Calculated properties

Compound & Space group & experiment & Functional & Mean atomic volume [Å3/atom] \\
\hline
Pt & Fm-3m & volume = 15.08 Å³/atom (diffraction) & BEEF-vdW & 15.9 \\
Mg2Cd2TeS3 & Cm & - & MACE-MPA-0+D3(BJ) (machine-learned potential) & 26.2 \\
intermetallic Au$_{3}$Ag & P$\bar{6}$m2 & - & PET-OMat-S (machine-learned potential) & 17.9 \\
intermetallic RhPt$_{2}$Al$_{3}$ & P4/mmm & - & PBEsol & 13.9 \\